DFT results

1. ordered Ga<sub>0.75</sub>Al<sub>0.25</sub>N (P3m1, no. 156), under biaxial strain of +1% in the (0001) plane: GFN1-xTB (tight binding) (remark: without LO-TO splitting) highest zone-center phonon frequency 517 cm⁻¹
2. Al<sub>2</sub>YScO<sub>6</sub> (P3m1, no. 156): DFT (PBE) formation energy -2.90 eV per atom
3. Bi<sub>2</sub>RuAlO<sub>6</sub> (P4/mmm, no. 123): DFT (PBE) density of states within about 0.2 eV of the Fermi level 0.317 states/eV per atom, spin polarisation near the Fermi level -17.27 %, largest spin moment on one atom 0.738 μB
4. NbTiSe3Te (P3m1), +1.5% biaxial strain in the (0001) plane: rev-vdW-DF2 density of states within about 0.2 eV of the Fermi level 0.965 states/eV per atom, energy relative to the unstrained cell 4.506 meV/atom, mean in-plane stress, positive in tension 2.150 GPa
5. niobium(IV) selenide (NbSe<sub>2</sub>) (P6<sub>3</sub>/mmc, no. 194): PBE+D3(BJ) density of states within about 0.2 eV of the Fermi level 0.858 states/eV per atom, Drude plasma energy (mean over directions) 3.256 eV, Drude plasma energy (in the basal plane) 3.521 eV, Drude plasma energy (along c) 2.647 eV, resistivity times mean free path, ρλ (mean over directions) 14.74 10⁻¹⁶ Ω m², resistivity times mean free path, ρλ (in the basal plane) 11.95 10⁻¹⁶ Ω m² [measured: plasma energy 1.21 eV (along c, conductivity sum rule to 8), plasma energy 2.71 eV (in the basal plane, from the integrated optical conductivity, on a single crystal)]
6. MgHg2Te3 (I-4m2), -2.4% uniaxial strain along [110]: DFT (r2SCAN) volume 34.8 Å³ per atom
7. ScInAlGaN<sub>4</sub> (Imma, no. 74), +1.6% (010) biaxial strain, out-of-plane dimension fixed: DFT (PBEsol) (remark: doubtful) hole mass (harmonic mean over directions) 0.573 m_e
8. Au3Cu (Pm-3m): DFT (PBE) mean Fermi velocity 8.998 10⁵ m/s